DFT results

r2SCAN+rVV10 gives orthorhombic TaMo₂ReS₈ in No. 25 a density of states within about 0.4 eV of the Fermi level of 0.364 states/eV per atom.
DFT-PBE gives gamma-Fe₂SiO₄ (+1.5% (001) biaxial strain) a magnetic moment of 1.14 μB/atom.
revPBE+D3(BJ) predicts that Hg3Cd in P63/mmc (on the lattice of Ag3Cd) (remark: doubtful) has a density of states within about 0.2 eV of the Fermi level of 0.256 states/eV per atom.
Measurements on unstrained GaS (P63/mmc) find a volume of 21.57 Å³/atom (diffraction). PBE+D3(BJ) predicts that rhombohedral GaS in No. 166 (uniaxial [1-100] strain of -1%) has a volume of 21.7 Å³/atom.
rigid-ion Morse (force field) predicts that Li2TiO3 in C2/c (-2.4% biaxial strain in the (001) plane, other dimensions held) has an energy relative to the unstrained cell of 11.74 meV/atom and a mean in-plane stress, positive in tension of -9.391 GPa.
DFT-r2SCAN gives tetragonal Sc₃Ga₂N₅ in No. 139 (remark: without LO-TO splitting) a highest zone-center phonon of 725 cm-1.
WC predicts that orthorhombic Mg₃VN₃ in No. 63 has an electron effective mass of 0.20 m_e.
MACE-MPA-0 (machine-learned potential) gives trigonal CdMgSSe in No. 156 a volume of 26.7 Å³/atom.
DFT-PBE gives hexagonal WMoSe₂Te₂ in No. 187 a calculated smallest direct gap of 0.375 eV.
When Lu2Si2O7 (C2/m) is measured, the optical gap is 7.15 eV (10 K, exciton peak in synchrotron VUV luminescence excitation). SCAN predicts that thortveitite-type Lu₂Si₂O₇ has a calculated smallest direct gap of 5.164 eV.
PET-OMAD-S (machine-learned potential) gives TiTa4NbC6 in Cm a shear modulus (Hill average) of 156.7 GPa, a Young's modulus (Hill average) of 398.2 GPa, a Poisson's ratio (Hill average) of 0.270, a longitudinal speed of sound in a polycrystal of 6.441 km/s, a transverse speed of sound in a polycrystal of 3.613 km/s and an elastic Debye temperature of 541.6 K.
DFT-PBEsol gives Ba2MnVO6 in Pmm2 a density of 6.552 g/cm³, a mean distance to the nearest neighbour of 2.049 Å, a lattice constant a of 3.915 Å, a lattice constant b of 7.723 Å, a lattice constant c of 3.994 Å and a mean distance from the Mn site to its 6 nearest neighbours of 1.989 Å.
DFT-PBE gives monoclinic Co₃NiSi₈ in No. 12 (-1% (001) biaxial strain) a calculated band gap of 0.00 eV.
rSCAN gives FeSi-type MnSi (+3% (111) biaxial strain) (remark: doubtful) an energy relative to the unstrained cell of 21.05 meV/atom and a mean in-plane stress, positive in tension of 9.195 GPa.
DFT-PBEsol predicts that rhombohedral CuGaC₂O₆ in No. 148 has a lowest optical phonon at the zone centre (negative if imaginary) of 93.71 cm⁻¹.
DFT-HSE06 gives Cs2ClBr in P4/mmm (+3% biaxial strain in the (001) plane) a calculated band gap of 5.76 eV.